First-principles data

Compound  Space group  Functional  Result  measured
α-zinc silicate  -  r2SCAN meta-GGA  lattice parameter a 13.939 Å; lattice constant c 9.285 Å  a = 13.96, c = 9.35 Å (S1_3 type)
zinc-blende ZnSe  F-43m  r2SCANh  isotropic modulus of rigidity 30.5 GPa; isotropic modulus of elasticity E 79.2 GPa; polycrystalline Poisson's ratio ν 0.300; C11 91.2 GPa; C12 53.3 GPa; C13 53.3 GPa  shear modulus = 28.5 GPa (polycrystal), Young's modulus = 70.3 GPa (polycrystal, CVD), Poisson's ratio = 0.28 (polycrystal, CVD), C11 = 82.6 GPa (298 K), C12 = 50.6 GPa (298 K)
bunsenite (nickel(II) oxide)  -  RPBE  static k value 27.2  static permittivity = 11.9 (single crystal, 298 K, dielectric measurement)
LuFe2O4  R-3m  revPBE  spin moment of iron 3.40 μB  -